## GaBO$_{2}$S (Ima2), [010], [001] shear strain component = +2.4%
AM05 results
electron band mass: 0.36 m0

## FeNi$_{5}$ (P-3m1), P = 8 GPa
DFT (PBE) results
near-Fermi-level density of states (DOS, window half-width ≈ 0.2 eV): 1.335 states/eV per atom
spin polarization near the Fermi level: -72.74 %
largest atomic spin magnetic moment: 2.482 Bohr magnetons

## BaSrTi$_{2}$O$_{6}$ (R3m), (0001) in-plane biaxial strain of -2%
r2SCANh results
computed E$_{g}$^dir: 3.200 eV
observed: BaSrTi2O6 (alloy, Pm-3m): smallest direct gap = 3.96 eV (film, optical transmittance)

## BaSc$_{2}$Si$_{2}$ (P4mm)
WC results
remark: doubtful: it includes the strain energy of another functional's geometry
formation energy: -0.34 eV/atom

## IrCoGe$_{2}$ (P2$_{1}$)
DFT (PBEsol) results
formation energy: -0.24 eV/atom

## ordered PtGe$_{0.5}$Si$_{0.5}$ (Pmma)
DFT (PBE) results
crystal density: 13.04 g/cm^3
average nearest-neighbor distance: 2.501 Å
unit-cell parameter a: 4.974 Å
unit-cell parameter b: 4.978 Å
c: 5.050 Å
mean distance d$_{avg}$ of the 13 nearest atoms from the Pt site: 2.942 Å

## NaHHf2O5 (Cm)
r2SCAN+D3(BJ) results
remark: doubtful
directional harmonic mean hole mass ⟨1/m$_{h}$*⟩⁻¹: 1.574 m0

## AuBiF4 (Cmmm)
optB88-vdW results
electron band mass: 0.68 m0

## Fe$_{9}$NiPd$_{2}$ (P4/mmm)
AM05 results
remark: doubtful: it includes the strain energy of another functional's geometry
formation energy: 0.08 eV/atom

## BaSrZr$_{2}$O$_{6}$ (Fm-3m), +1.6% (111) biaxial strain, out-of-plane dimension fixed
rigid-ion Morse (force field) results
total energy per atom referenced to zero strain: 9.195 meV per atom
mean biaxial stress (tension positive): 6.072 GPa

## cubic CsO$_{4}$Cl (F-43m), (111) in-plane biaxial strain of +3.6%
RPBE results
total energy per atom referenced to zero strain: 1.806 meV per atom
mean biaxial stress (tension positive): 0.344 GPa

## NaAlAsI (Fmmm)
HSE06@PBE results
computed E$_{g}$^dir: 2.085 eV